DFT results

Crystal & Symmetry & System & Theory & Remark & Result & measured \\
\hline
tetragonal O3 Sn2 Zn1 & P4/nmm & - & vdW-DF2 & doubtful: the gap is so narrow that the bands may be crossed or inverted & calculated min. direct gap 0.051 eV & - \\
GeSi7 & Pm & +4.5% shear strain between [010] and [100] & DFT (LDA) & without LO-TO splitting & highest phonon wavenumber at q = 0 (without LO–TO splitting) 509 cm-1 & - \\
tetragonal Ta2O5 (tantalum pentoxide) & I4/mmm & - & DFT-r2SCAN & - & mean atomic volume 18.9 A^3/atom & Ta2O5 (Pmmm): volume = 12.73 Å³/atom (diffraction) \\
SiGe3O8 & P3m1 & - & revPBE & doubtful: it includes the strain energy of another functional's geometry & ΔHf -1.63 eV atom⁻¹ & - \\